## intermetallic Fe<sub>3</sub>Co<sub>2</sub>Ni (Cmmm, #65), (010) surface, film thickness 5.8 Å
DFT (PBE) results
calculated band gap: 0.0 eV

## YInN<sub>2</sub> (yttrium indium nitride) (P4/mmm, #123), (110) surface, film thickness 9.6 Å
DFT (PBEsol) results
calculated band gap: 0.0 eV

## CuAl5, (001) film, about 13 Å thick ({111} on the underlying cubic axes)
DFT (PBE) results
calculated band gap: 0.0 eV

## Si<sub>5</sub>CGe<sub>4</sub> (R3m, #160)
DFT-LDA results
calculated band gap: 0.0 eV

## BeTe (F-43m)
DFT (PBEsol) results
calculated band gap: 1.8 eV
lab value: band gap 2.8 eV (zinc blende, 300 K, indirect, optical reflection)

## Zn<sub>6</sub>AlGa<sub>3</sub>O<sub>12</sub> (zinc aluminum gallium oxide) (Pm, #6)
DFT (PBE) results
calculated band gap: 1.0 eV

## InGaP<sub>6</sub>O<sub>18</sub> (P1, #1)
HSE06@PBE results
calculated band gap: 6.5 eV

## intermetallic ZrNi, slab cut parallel to the (001) plane, thickness ≈ 8 Å, Al substituted for the outermost Ni
DFT-LDA results
calculated band gap: 0.0 eV

## HfZr<sub>2</sub>CN<sub>2</sub> (I4mm, #107)
DFT-LDA results
calculated band gap: 0.0 eV

## molybdenum (Mo) (Im-3m, #229), (111) surface, film thickness 7.2 Å
DFT (PBE) results
calculated band gap: 0.0 eV
lab value: bulk Mo (Im-3m): band gap 0 eV (a metal, no gap)

## SnPbGe<sub>2</sub>Se<sub>2</sub>S<sub>2</sub> (P1, #1)
HSEsol results
calculated band gap: 0.0 eV

## InGaP2 (Pmn21)
HSE06@PBE results
calculated band gap: 1.7 eV
lab value: InGaP2 (alloy, F-43m): band gap 1.9 eV (295 K)

## Sc3In2N5 (I4/mmm)
DFT (PBEsol) results
calculated band gap: 0.2 eV

## WMoSi4 (P21/m), (010) surface, 4.5 Å film
DFT (PBEsol) results
calculated band gap: 0.0 eV

## Ag<sub>3</sub>In<sub>2</sub>BiO<sub>6</sub> (silver indium bismuth oxide) (C2/m, #12), (010) surface, film thickness 15.3 Å
vdW-DF-cx results
calculated band gap: 1.6 eV

## hessite (silver telluride), (010) surface, film thickness 4.4 Å
DFT (r2SCAN) results
calculated band gap: 0.5 eV
lab value: bulk Ag2Te (P21/c): band gap 0.01 eV

## alpha-lithium gallate (R-3m, #166)
HSE06@PBE results
calculated band gap: 5.7 eV
lab value: LiGaO2 (Pna21): band gap 5.6 eV (powder, optical band gap)

## NaCl-type tin selenide
revPBE results
calculated band gap: 0.0 eV
lab value: SnSe (orthorhombic GeSe-type, Pnma): band gap 0.92 eV

## YAuPb, (110) film, about 10 Å thick
DFT (r2SCAN) results
calculated band gap: 0.0 eV

## zirconium titanate (ZrTiO<sub>4</sub>) (C2/m, #12), (100) surface, film thickness 15.4 Å
DFT (PBEsol) results
calculated band gap: 1.9 eV
lab value: bulk ZrTiO4 (alloy, Pbcn): band gap 3.65 eV (diffuse reflectance at room temperature)

## Hf6CN5 (C2/m)
SCAN results
calculated band gap: 0.0 eV

## In3Ga3Al4Sb10 (Pm)
r²SCAN+D3(BJ) results
calculated band gap: 0.6 eV

## CsPbBr3 (I4/mcm), (100) surface, 15.9 Å film
DFT (PBE) results
calculated band gap: 2.1 eV

## YGa2AlN4 (P2/m)
HSE03 results
calculated band gap: 1.9 eV

## MoSSe (Pm, #6)
DFT-LDA results
calculated band gap: 0.6 eV
lab value: MoSSe (Janus 1H monolayer, P3m1): optical gap 1.75 eV (monolayer, 77 K, photoluminescence)

## intermetallic MgTiAgTl (F-43m, #216), (110) surface, film thickness 9.6 Å
DFT (PBE) results
calculated band gap: 0.0 eV

## beta-FeB (Pnma), (001) surface, 4.0 Å film
DFT (PBEsol) results
calculated band gap: 0.0 eV
lab value: bulk FeB (Pnma): band gap 0 eV (a metal, no gap)

## BaSrSi<sub>2</sub>N<sub>4</sub> (Cmc2<sub>1</sub>, #36)
HSE06@PBE results
calculated band gap: 4.1 eV

## YIn<sub>2</sub>Ga<sub>9</sub>N<sub>12</sub> (yttrium indium gallium nitride) (P1, #1)
HSE06@PBE results
calculated band gap: 2.3 eV

## ZrSnS<sub>4</sub> (zirconium tin sulfide) (P2/m, #10), nanosheet, 5L
optB88-vdW results
calculated band gap: 0.0 eV

## GaAlPSb (P3m1, #156), (11-20) surface, film thickness 6.1 Å
HSE06+D3(BJ) results
calculated band gap: 1.0 eV

## Ge3C (P3m1), (11-20) surface, 3.6 Å film
DFT (PBE) results
calculated band gap: 0.0 eV